Calculated properties

## KRhF6 (R-3), -1% biaxial strain in the (10-10) plane
PBEsol results
average volume per atom: 14.3 Å3/atom

## ilmenite-type NiTiO3, uniaxial [0001] strain of +1%
HSE06 results
average volume per atom: 10.1 Å3/atom
expt.: unstrained NiTiO3 (R-3): volume 10.08 Å³/atom (diffraction)

## C2H4N2S2 (P2_1/c), at 1 GPa
r²SCAN+D3(BJ) results
average volume per atom: 11.3 Å3/atom

## Sc4RuCo (P4/mmm)
SevenNet-0 (machine-learned potential) results
average volume per atom: 19.7 Å3/atom

## V3Al (P4/mmm)
HSE06 results
average volume per atom: 13.5 Å3/atom

## Mg2RuCu (P4/mmm)
PET-OMat-S (machine-learned potential) results
average volume per atom: 15.2 Å3/atom

## Ba2TaSnO6 (P4/mmm)
r²SCAN+rVV10 results
average volume per atom: 14.3 Å3/atom

## PdSBr (C2/m), +3% isotropic strain within the (001) plane
r²SCAN+rVV10 results
average volume per atom: 23.6 Å3/atom